DFT results

formula  space group  system  method  remark  result  experimental value
scandium orthoaluminate (ScAlO$_{3}$)  P2$_{1}$/m, no. 11  (100) plane strained biaxially by -3%  DFT-LDA  -  mean atomic volume 11.1 A^3/atom  unstrained ScAlO3 (Pnma): volume 9.30 Å³/atom (293 K, diffraction)
C$_{2}$INO  P$\bar{1}$, no. 2  -  rVV10  -  shear modulus (VRH average) 3.52 GPa; Young's modulus E in the Hill approximation 9.38 GPa; Hill-averaged Poisson ratio 0.333  -
Ti$_{2}$RuPtGa$_{2}$  P$\bar{6}$m2, no. 187  -  DFT (r2SCAN)  -  mean atomic volume 14.8 A^3/atom  -
VCrPt$_{4}$  Pmmm, no. 47  -1.5% axial strain in the [010] direction  hybrid DFT (HSE06)  -  DOS within ~0.2 eV of E$_{F}$ 0.542 states/eV per atom; near-E$_{F}$ spin polarization 21.06 %  -
TiNiCuAl  F-43m  -  AM05  without LO-TO splitting  ω$_{max}$(Γ) 316 1/cm  -
LaCo$_{2}$Ga$_{2}$B  P4/mmm, no. 123  +1.12% shear, axes [100] and [001]  hybrid DFT (HSE06)  -  calculated bandgap 0.00 eV  -
TaNbWSi6  Fmm2  -  hybrid DFT (HSE06)  -  DOS within ~0.2 eV of E$_{F}$ 0.213 states/eV per atom  -
In$_{2}$Al$_{5}$P$_{3}$Bi$_{4}$  R3m, no. 160  -  DFT (PBEsol)  without LO-TO splitting  ω$_{max}$(Γ) 409 1/cm  -
MnAu2  I4/mmm  on the lattice of TiAu2  DFT (PBEsol)  -  lowest optical-branch frequency at the BZ center (negative for an imaginary mode) 109.0 1/cm  -
PdAu2Zn2  R-3m  at 3 GPa  vdW-DF-cx  -  DOS within ~0.2 eV of E$_{F}$ 0.218 states/eV per atom  -
SrAlO$_{3}$  Pm$\bar{3}$m, no. 221  +4.5% shear, axes [110] and [001]  DFT (PBEsol)  -  DOS within ~0.2 eV of E$_{F}$ 0.728 states/eV per atom; E(ε) − E(0) 4.557 meV/atom; shear stress component 3.220 GPa  -
Mg2SnGeO6  C2/m  -  SCAN+rVV10  doubtful  m$_{h}$* (harmonic average over directions) 1.969 mₑ  -
elemental chlorine (Cl)  Cmce, no. 64  -  HSE06+D3  -  mean atomic volume 31.6 A^3/atom  volume 28.35 Å³/atom (100 K, diffraction)
SrZnOTe  P6$_{3}$mc, no. 186  -  DFT (PBEsol)  -  mean atomic volume 22.8 A^3/atom  -
HfNiRhIn  F$\bar{4}$3m, no. 216  lattice parameters set to HfRuRhIn values  DFT (PBEsol)  -  lowest optical-branch frequency at the BZ center (negative for an imaginary mode) 112.4 1/cm  -
IrPt$_{2}$Al$_{2}$  C2/m, no. 12  -  hybrid DFT (HSE06)  -  calculated bandgap 0.00 eV  -
Sn$_{2}$GeSi  I$\bar{4}$2d, no. 122  -  hybrid DFT (HSE06)  -  formation energy from the elements 0.09 eV/atom  -
PtSe$_{2}$I$_{6}$  P$\bar{1}$, no. 2  -  PET-OMat-S+D3(BJ) (machine-learned potential)  -  compression modulus 16 GPa  -
Al$_{2}$PAsO$_{8}$  Cmmm, no. 65  lattice parameters set to Al$_{2}$PSbO$_{8}$ values  DFT (PBEsol)  doubtful  mean clamped-ion dielectric constant 4.235; long-wavelength refractive index n$_{∞}$ averaged over polarisation directions 2.058  -
NbRuIr  P6$_{3}$/mmc, no. 194  -  MS-PBEl  -  formation energy from the elements -0.37 eV/atom  -
GeSi2  P3m1  -1.2% uniaxial strain along [0001]  GFN1-xTB (tight binding)  -  E(ε) − E(0) 1.341 meV/atom; tension-positive uniaxial stress -1.570 GPa  -
InAu$_{2}$Al  P4/mmm, no. 123  -  DFT-LDA  -  formation energy from the elements -0.22 eV/atom  -
Ga$_{4}$N$_{3}$As  Pmm2, no. 25  -  r2SCAN+SOC  -  DOS within ~0.2 eV of E$_{F}$ 0.064 states/eV per atom  -
tungsten(VI) sulfide (WS$_{3}$)  Im$\bar{3}$, no. 204  -  hybrid DFT (HSE06)  -  mean atomic volume 18.6 A^3/atom  -
W$_{3}$MoS$_{4}$Te$_{4}$  P3m1, no. 156  (0001) plane strained biaxially by -1%  rVV10  -  E(ε) − E(0) 2.756 meV/atom; mean in-plane normal stress in the tension-positive convention -1.999 GPa  -
Ta$_{2}$Cu  I4/mmm, no. 139  lattice parameters set to Ta$_{2}$Pt values  DFT (PBEsol)  without LO-TO splitting  ω$_{max}$(Γ) 180 1/cm  -
Lu$_{3}$AgO$_{6}$  P2/m, no. 10  -  DFT (r2SCAN)  -  electron effective mass m* 1.00 mₑ  -
Ga$_{4}$PNAs$_{2}$  Pm, no. 6  -  DFT (r2SCAN)  -  mean atomic volume 18.9 A^3/atom  -
SrIn$_{3}$  R$\bar{3}$m, no. 166  -  PET-OMat-S (machine-learned potential)  doubtful: it relaxed to a cell whose proportions differ from the given one's by over 8%  lowest optical-branch frequency at the BZ center (negative for an imaginary mode) 53.83 1/cm  -
chalcopyrite zinc germanium diarsenide  I$\bar{4}$2d, no. 122  +3.6% equibiaxial strain in (110), other strain components zero  DFT (PBEsol)  -  E(ε) − E(0) 27.40 meV/atom; mean in-plane normal stress in the tension-positive convention 5.033 GPa  -
Cd$_{2}$ScBiO$_{6}$  R3, no. 146  -  DFT-LDA  doubtful: it includes the strain energy of another functional's geometry  formation energy from the elements -1.93 eV/atom  -
VNb$_{2}$C$_{2}$  Immm, no. 71  -  MS1  -  DOS within ~0.2 eV of E$_{F}$ 0.423 states/eV per atom  -